* rhombohedral As1 Cd1 Cl1 Hg1 (space group R3m), at 1 GPa: PET-MAD-S 1.6 (machine-learned potential) volume 28.9 Å³ per atom
* tetragonal Ca1 O6 Pb1 Ti2 (space group P4/mmm), at 3 GPa: r²SCAN+rVV10 volume 11.5 Å³ per atom
* Cs3TaO8 (space group I-42m), -1.5% biaxial strain in the (110) plane: LDA volume 16.9 Å³ per atom
* tetragonal Ag2 Co1 Mn1 O4 (space group I-4m2): PET-OMat-S (machine-learned potential) volume 11.8 Å³ per atom
* tetragonal ordered CaCl0.4Br1.6 (space group P4/n): PET-MAD-S 1.6 (machine-learned potential) volume 27.6 Å³ per atom
* rhombohedral N2 Sn1 Ti1 (space group R-3m), at 10 GPa: PBEsol volume 11.4 Å³ per atom
* cubic SbO2 (antimony dioxide) (space group Fm-3m), at 16 GPa: PET-OMat-S (machine-learned potential) volume 11.4 Å³ per atom [expt.: SbO2 (Pna21) at ambient pressure: volume 12.90 Å³/atom (diffraction)]
* orthorhombic As1 Nb1 P1 Ta1 (space group Imm2), -3% biaxial strain in the (010) plane: PBEsol volume 15.8 Å³ per atom
* delafossite PdCoO2, -3% uniaxial strain along [1-100]: CHGNet 0.3.0 (machine-learned potential) volume 10.7 Å³ per atom
* rhombohedral As1 Br1 Mg2 (space group R3m): PBE volume 29.9 Å³ per atom
* trigonal Al1 Ga1 N4 Y2 (space group P3m1): PBE volume 14.8 Å³ per atom
* trigonal Hf1 S3 Se1 Zr1 (space group P3m1): PBE+D3(BJ) volume 22.3 Å³ per atom